Calculated properties

## rhombohedral ordered Sn0.125Ge0.25Si0.625 [#160]
HISS results
computed Eg^dir: 1.233 eV

## orthorhombic Al4GeHfO10 [#38], at 2.5 GPa
LMBJ results
computed Eg^dir: 6.311 eV

## trigonal YRbS2 [#164], on the lattice of RbScS2
RS-DDH results
computed Eg^dir: 3.826 eV

## orthorhombic perovskite yttrium indate
DFT-PBEsol results
computed Eg^dir: 2.774 eV

## β-gallium monosulfide [#194], +3% uniaxial strain along [11-20]
rSCAN results
computed Eg^dir: 1.888 eV
observed: unstrained GaS (hexagonal, P63/mmc): smallest direct gap = 3.05 eV

## cubic dicesium oxide [#225]
GLLB-SC results
computed Eg^dir: 5.024 eV
observed: Cs2O (R-3m): smallest direct gap = 2.2 eV (powder, 4.2 K, optical absorption)

## tetragonal ordered Sc0.75Ga0.25N [#139]
HSE12s results
computed Eg^dir: 1.799 eV

## Sb4O2S2TeSe [Cm], -2% uniaxial strain along [010]
optB88-vdW results
computed Eg^dir: 0.647 eV

## trigonal Cd6S2SeTe3 [#156]
DFT (r2SCAN) results
computed Eg^dir: 0.445 eV

## monoclinic NbCuO3 [#12]
r2SCANh results
computed Eg^dir: 2.038 eV
observed: smallest direct gap = 2.09 eV (powder, diffuse reflectance)

## monoclinic NiZrHfS4 [#8], +2% biaxial strain in the (001) plane, other dimensions held
LAK results
computed Eg^dir: 0.419 eV

## monoclinic Rb2HSeI [#11]
DFT (r2SCAN) results
computed Eg^dir: 3.540 eV

## monoclinic Ga2Zn2CaN4 [#8]
DD-PBE0+SOC results
computed Eg^dir: 2.172 eV

## tetragonal Ga3BP4 [#115]
DFT (r2SCAN) results
computed Eg^dir: 0.916 eV

## TaIrGe [F-43m]
DFT (r2SCAN) results
computed Eg^dir: 2.005 eV

## wurtzite BP [P63mc]
HSE03 results
computed Eg^dir: 3.440 eV
observed: BP (F-43m): smallest direct gap = 4.25 eV (film, photo- and electroreflectance)